Simulation summary

Q: What does MACE-MPA-0 (machine-learned potential) give for intermetallic TiAg4Al (space group Cmmm, orthorhombic) (remark: without LO-TO splitting)?
A: The highest zone-center phonon is 233 cm-1.

Task: estimate the HSE06+D3(BJ) result for ZnAsSe2S (space group P-1, triclinic) (at the lattice parameters of ZnPSe2S).
Answer: lowest optical phonon at the zone centre (negative if imaginary) 48.99 cm⁻¹

Q: What does PBE0 give for LiHS (space group Ama2) (remark: without LO-TO splitting)?
A: The highest zone-center phonon is 2684 cm-1.

Task: estimate the DFT-r2SCAN result for LiLaAg2 (space group R-3m).
Answer: formation energy -0.23 eV/atom

Task: estimate the HSE06+D3(BJ) result for ZrSn2S5Se (space group P3m1) (+1.6% biaxial strain in the (0001) plane, other dimensions held).
Answer: lowest optical phonon at the zone centre (negative if imaginary) 25.26 cm⁻¹

In experiments on SiO2 (P42/mnm), the optical gap is 8.75 eV (single crystal, 290 K, optical absorption threshold).
Q: What does DD-r2SCANH give for low cristobalite (SiO2)?
A: The calculated smallest direct gap is 10.50 eV.

Q: What does DFT-HSE06 give for the gold aluminum sulfide AuAlS2 (space group R-3m, rhombohedral) (-1% biaxial strain parallel to (0001))?
A: The calculated smallest direct gap is 3.021 eV.

Q: What does DFT-r2SCAN give for the gold chromium oxide AuCrO2 (space group Cmcm, orthorhombic)?
A: The bulk modulus is 181 GPa.

Task: estimate the DFT-PBEsol result for the sodium indium zirconium fluoride NaInZrF6 (space group P312, trigonal) (at the lattice parameters of NaInTiF6).
Answer: static dielectric constant 9.7

Q: What does DFT-PBEsol give for Zr2AuAg (space group Pmmm) (on the lattice of Zr2AuZn)?
A: The resistivity at 300 K is 20.7 μΩ cm.

Task: estimate the rMGGAC result for MoNbSeTe3 (space group P3m1, trigonal) (+3% biaxial strain parallel to (0001)) (remark: doubtful: the run may have ended in a false, metastable or unconverged electronic or spin state).
Answer: magnetic moment 0.00 μB/atom

Task: estimate the PET-MAD-S 1.6 (machine-learned potential) result for Sr3V2O8 (space group R-3m) (+1.5% biaxial strain in the (10-10) plane).
Answer: energy relative to the unstrained cell 3.174 meV/atom and mean in-plane stress, positive in tension 2.387 GPa